Computed values

1. SnGeSi2O8 (Cmm2, no. 35): SCAN (remark: doubtful: it includes the strain energy of another functional's geometry) formation energy -2.34 eV per atom
2. AlGaB2N4 (R3m, no. 160), (0001) in-plane biaxial strain of -1%: DFT-r2SCAN energy relative to the unstrained cell 3.348 meV/atom, mean in-plane stress, positive in tension -6.010 GPa
3. MoPt3 (Pmmn), +1.6% biaxial strain in the (100) plane, other dimensions held: DFT-r2SCAN (remark: without LO-TO splitting) highest zone-center phonon frequency 183 cm⁻¹
4. Ca2Ge3 (C2/m, no. 12): MS-B86bl (remark: doubtful: it includes the strain energy of another functional's geometry) formation energy -0.28 eV per atom
5. LaZn2Al2 (P4/mmm): MACE-MPA-0 (machine-learned potential) volume 20.3 Å³ per atom [measured: LaZn2Al2 (I4/mmm): volume 20.29 Å³/atom (diffraction)]
6. RbCsSbF5 (Amm2, no. 38): DFT-r2SCAN (remark: doubtful) hole mass (harmonic mean over directions) 7.867 m_e
7. Sr2NbO4 (I4/mmm), at 10 GPa: r2SCAN+D3(BJ) volume 13.6 Å³ per atom
8. Al2InP2Sb (Cm, no. 8), ε = +2.4% along [100], all other strain components zero: DFT-r2SCAN computed band gap 1.30 eV
9. Nb2Co3Al (Cmmm): DFT-r2SCAN computed band gap 0.00 eV
10. Al2PSb (Pmc21, no. 26), +1% biaxial strain in (001), no Poisson relaxation: DFT-HSE06 computed smallest direct gap 1.442 eV
11. SrCa3O4 (Pm-3m): HISS+SOC computed smallest direct gap 5.835 eV
12. 2H-WSe2, (0001) in-plane biaxial strain of +1.5%: optB88-vdW energy relative to the unstrained cell 6.254 meV/atom, mean in-plane stress, positive in tension 3.038 GPa